Calculated properties

[r2SCAN-L] Mo3Ta4 (I4/mmm), uniaxially strained by +2% along [100], zero transverse strain: calculated band gap = 0.00 eV
[HSE06] Sn4CuAuPd2 (P-3m1): E_f = -0.37 eV/atom
[PBEsol] FeNi5 (Pmmm): volume per atom = 10.5 Å³ per atom
[PBEsol] Co3Ti3Ge2Si (P-62m), uniaxial strain ∥ [11-20]: -2%: density of states within about 0.2 eV of the Fermi energy = 0.781 states/eV per atom, maximum spin magnetic moment on a single atom = 0.000 μ_B, total energy per atom referenced to zero strain = 3.677 meV per atom, axial stress under uniaxial loading (tensile positive) = -4.708 GPa
[PBEsol] WMn2AlB4 (Pmmm), on the lattice of CrMn2AlB4: aggregate compressional wave velocity VP = 8.109 km/s, speed of sound (shear waves, polycrystal) = 4.549 km/s, Debye temperature ΘD from the average sound velocity = 745.2 K
[vdW-DF2] vacancy-ordered double perovskite rubidium hexachloroplatinate(IV), -0.5% isotropic strain within the (001) plane: total energy per atom referenced to zero strain = 0.130 meV per atom, average in-plane stress (tensile positive) = -0.153 GPa
[PBEsol] BaSbAs (P21/m) (remark: doubtful): density of states within about 0.2 eV of the Fermi energy = 0.317 states/eV per atom
[MS2] BaMoV2O8 (P-3m1): maximum spin magnetic moment on a single atom = 1.357 μ_B
[HSE06] Mn4WV (P-3m1), keeping the NbWMn4 lattice: density of states within about 0.4 eV of the Fermi energy = 0.806 states/eV per atom
[MS1] InAlPd2Ta2 (P-4m2) (remark: doubtful): hole eff. mass (directional harmonic avg.) = 0.164 m0
[revPBE0] Pb3MgS3Se (R3m): calculated smallest direct gap = 1.763 eV, optical transition energy (median) = 4.411 eV
[SevenNet-l3i5 (machine-learned potential)] BiRhSe (P213), +3% isotropic strain within the (111) plane: volume per atom = 22.3 Å³ per atom
[LDA] ZnRbP (P-6m2): minimum optical phonon frequency ω_min at the Γ point (imaginary modes negative) = 83.90 1/cm
[mTASK] C6H10Cl4N4Sn (P-1): calculated smallest direct gap = 2.539 eV
[r2SCAN] InCd2AuSe4 (Cm): volume per atom = 28.4 Å³ per atom
[TM] AgVF6 (R-3) (remark: doubtful): electron effective mass m* = 2.88 m0
[r2SCAN+D3(BJ)-ATM] perchlorobenzene (P21/c), +1% equibiaxial strain in (100), other strain components zero: hole eff. mass (directional harmonic avg.) = 3.176 m0, total energy per atom referenced to zero strain = 0.223 meV per atom, average in-plane stress (tensile positive) = 0.203 GPa
[r2SCAN] ScGaIn4As6 (Pmm2): hole eff. mass (directional harmonic avg.) = 0.257 m0
[PBEsol] Al2CuIr (Cmme), uniaxial strain ∥ [010]: -0.8%: volume per atom = 13.2 Å³ per atom
[r2SCAN] SnCo2Zr2 (P4/mbm), uniaxial strain ∥ [001]: +1.5%: a-axis length = 7.117 Å, unit-cell parameter c = 3.323 Å, mass per unit volume = 8.268 g/cm³, mean nearest-neighbor separation = 2.646 Å, distance from zirconium to the closest atom in its first coordination shell = 2.641 Å, longest Zr bond length in the first coordination shell = 2.698 Å
[PBEsol] FeRb2Se2 (Ibam): Debye temperature ΘD from the average sound velocity = 160.6 K
[optB88-vdW] ZrGe (P63/mmc): volume per atom = 21.5 Å³ per atom
[rev-vdW-DF2] W2MoVTe8 (P3m1), -1.5% biaxial strain in the (0001) plane: volume per atom = 24.8 Å³ per atom
[r2SCAN] MoZr2Mg (P4/mmm): density of states within about 0.2 eV of the Fermi energy = 0.896 states/eV per atom, average electron speed at the Fermi level = 3.354 10⁵ m/s
[rev-vdW-DF2] elemental phosphorus (Pa-3), P = 4.5 GPa: volume per atom = 14.0 Å³ per atom [measured: P (Cmce) at ambient pressure: volume 19.03 Å³/atom (293 K, diffraction)]
[rVV10] LaLi2SbTe3S (Pm) (remark: doubtful): electron effective mass m* = 0.27 m0
[SevenNet-l3i5 (machine-learned potential)] AgKRbSb (P-6m2): volume per atom = 35.0 Å³ per atom
[mBEEF] Mn6CAs2 (P-31m), P = 10 GPa (remark: doubtful: the cell isn't fully relaxed): total magnetic moment per atom = 1.38 Bohr magnetons per atom
[PET-OMat-S (machine-learned potential)] Sn3CuRh (I4mm): volume per atom = 20.4 Å³ per atom
[PBEsol] IrRbCs2F6 (I4/m) (remark: doubtful): electron effective mass m* = 1.52 m0
[PBEsol] SnHf2 (I4/mmm): minimum optical phonon frequency ω_min at the Γ point (imaginary modes negative) = 145.8 1/cm
[PET-OMat-S (machine-learned potential)] Mo5Ga2C3 (R-3m): E_f = -0.11 eV/atom